First-principles data

We ran r²SCAN+rVV10 on a Rb2SnTe4(21-3) slab in P2_1/c (remark: perhaps lowered by a distortion) and found that its surface energy is 0.2 J/m2. When Ba2CuTe4 in P-4m2 is calculated with r2SCAN, the net moment is 0.0 μB/atom. Experimentally, MoTe2 (P63/mmc) has a volume of 24.96 Å³/atom (diffraction). We ran vdW-DF3-opt2 on 2H-MoTe2 in P63/mmc and found that its volume is 25 Å³/atom. We ran r2SCAN on CaScO(BO3) in Pnma and found that its net moment is 0.0 μB/atom. We ran PBEsol, with HSE06's band energies on ZnGe4Te5 in P3m1 (carriers: electrons) and found that its electron mobility along c, where the crystal is tetragonal, trigonal or hexagonal is 240 cm²/(V s), its weighted electron mobility, the mobility times the density-of-states mass to the power 3/2 is 220 cm²/(V s), its momentum relaxation time of electrons is 34 fs, its size of the Seebeck coefficient with 10¹⁸ electrons per cm³, by that model is 450 μV/K and its electrons' density-of-states mass on HSE06's bands is 0.89 mₑ. When Ru2TiSn in P6_3/mmc is calculated with r²SCAN+rVV10, the energy of formation is -0.2 eV/atom. When Zr3CuO in Cmcm is calculated with anisotropic Eliashberg theory in r²SCAN, the superconducting temperature by anisotropic Eliashberg theory in r2SCAN, with any correction for spin-orbit coupling is 4.6 K. Experimentally, MnCoGa2 (Fm-3m) has a saturation moment per atom of 0.335 μB (5 K, magnetometry). We ran r2SCAN on MnCoGa2 in Pnma and found that its largest atomic moment is 3.96 μB, its magnetisation is 0.00 T, its size of the spin polarisation at Fermi level is 0.00 % and its lead of parallel spins over the best other order is -9 meV per magnetic atom. We ran revTPSS on Pt2ZnGa2Ge in Pnma and found that its net moment is 0.0 μB/atom. When a ScRh3Ga2(151) slab in Cmmm is calculated with r2SCAN, the surface energy is 1.8 J/m2. When Na4F in R-3m is calculated with r2SCAN, the shear modulus is 6 GPa and the Young's modulus is 15 GPa. We ran Meep, on r²SCAN on Hf4Pd5Sn4 in P-43m and found that its wire-grid extinction ratio at 365 nm is 36.5 dB and its wire-grid transmittance at 365 nm is 64 %. When Al3Si2 in Pmma is calculated with r2SCAN, the calculated band gap is 0.0 eV. We ran PBEsol on BiSc2O2 in I4/mmm and found that its resistivity at 300 K of a square wire 8 nm wide is 27.6 μΩ cm. When Be2C (Fm-3m) is measured, the thermal conductivity is 21 W/(m K) (CaF2 type). We ran Boltzmann equation in r²SCAN+rVV10 on Be2C in Fm-3m (temperature: 300) and found that its mean lattice thermal conductivity in r2SCAN with dispersion forces at 300 K is 113.0 W/(m K), its lattice thermal conductivity in its worst direction at 300 K by the Boltzmann equation in r2SCAN is 112.60 W/(m K), its ratio of the best direction's lattice thermal conductivity to the worst's at 300 K by the Boltzmann equation in r2SCAN is 1.00, its mean width of the phonons, as a share of their frequency, at 300 K by the Boltzmann equation in r2SCAN is 0.44 % and its share of the lattice thermal conductivity that is tunnelling between modes at 300 K by the Boltzmann equation in r2SCAN is 0.63 %. We ran r²SCAN+rVV10 on KAl3SnP4 in P63mc and found that its volume is 23 Å³/atom. We ran r²SCAN+rVV10 on an ordered Hg0.2Zn0.8Te(10-2) slab in P2_1 and found that its surface energy is 0.4 J/m2. Measurements on AlNbO4 (C2/m) find a thermal conductivity of 2 W/(m K) (polycrystal, 90.6% dense, 298 K, laser flash with DSC heat capacity). When AlNbO4 in I4_1md (temperature: 300) is calculated with r2SCAN, the lattice thermal conductivity along c at 300 K by the Boltzmann equation in r2SCAN is 5.48 W/(m K). As measured, AlTi4N3 (P63/mmc) has a bulk modulus of 216 GPa (powder, synchrotron X-ray diffraction in a diamond anvil cell to 55 GPa). We ran r2SCAN on AlTi4N3 in P63/mmc and found that its bulk modulus is 213 GPa. When Sr2Ga2O5 in Pbca is calculated with r2SCAN, the density is 5.08 g/cm³, the energy above competing phases is -1 meV/atom and the cohesive energy is 5.20 eV/atom. When the (001) surface of In2Ga3O7 in P21/m is calculated with r2SCAN, the surface energy is 0.1 J/m2. We ran r2SCAN on Ti2RuO6 in P42/mnm (remark: without LO-TO splitting) and found that its top optical phonon is 790 cm-1. We ran PBEsol, with HSE06's band energies on TlNdSe2 in R-3m (carriers: holes) and found that its acoustic phonons' share of the holes' resistance, to the nearest 5% is 0.00 % and its holes' density-of-states mass on HSE06's bands is 0.27 mₑ. When Zr3Os2AuSb3 in Imm2 is calculated with PBEsol, the density is 10.53 g/cm³ and the energy above competing phases is 16 meV/atom. We ran r2SCAN on LiCu2Ge in Fm-3m and found that its shear modulus is 46 GPa and its Young's modulus is 121 GPa. When Cd4Ge3SiAs8 in P-4 is calculated with r²SCAN+rVV10, the calculated band gap is 0.4 eV. We ran r²SCAN, quasi-harmonic to first order on AuScO2 in R-3m and found that its mean linear thermal expansion at 300 K by r2SCAN is 5.6 10⁻⁶/K, its mean linear thermal expansion from 300 to 1000 K by r2SCAN is 6.9 10⁻⁶/K, its mean Grüneisen parameter at 300 K by r2SCAN is 0.98 and its thermal pressure coefficient at 300 K by r2SCAN is 2.36 MPa/K. We ran a learned potential, quasi-harmonic to first order, on a structure that the potential relaxed and DFT didn't on SiOS in I-43m and found that its mean linear thermal expansion at 300 K by a learned potential is 5.1 10⁻⁶/K, its mean linear thermal expansion from 300 to 1000 K by a learned potential is 6.2 10⁻⁶/K, its mean Grüneisen parameter at 300 K by a learned potential is 0.18, its thermal pressure coefficient at 300 K by a learned potential is 0.21 MPa/K, its thermal expansion along a at 300 K by a learned potential is 5.1 10⁻⁶/K and its thermal expansion along b at 300 K by a learned potential is 5.1 10⁻⁶/K. When the (101) surface of Al4Si3O12 in I4122 is calculated with r2SCAN, the surface energy is 1.3 J/m2. We ran r2SCAN on a ZnSnN2(112) slab in P-4m2 and found that its ionization energy is 5.5 eV. We ran r²SCAN+U on Ca8Cr3IrV4O24 in P-1 (remark: the magnetic order is undecided) and found that its magnetisation is 0.08 T and its lead of parallel spins over the best other order is -22.3 meV per magnetic atom. We ran Boltzmann equation in PET-MAD, on a structure that the potential relaxed and DFT didn't on KAlSi3As2 in R3m (temperature: 300) and found that its mean lattice thermal conductivity at 300 K by the Boltzmann equation in a learned potential is 9.36 W/(m K), its lattice thermal conductivity in its best direction at 300 K by the Boltzmann equation in a learned potential is 13.00 W/(m K), its lattice thermal conductivity in its worst direction at 300 K by the Boltzmann equation in a learned potential is 2.08 W/(m K), its ratio of the best direction's lattice thermal conductivity to the worst's at 300 K by the Boltzmann equation in a learned potential is 6.26, its mean lattice thermal conductivity with one isotope of each element at 300 K by the Boltzmann equation in a learned potential is 9.55 W/(m K) and its mean width of the phonons, as a share of their frequency, at 300 K by the Boltzmann equation in a learned potential is 0.75 %.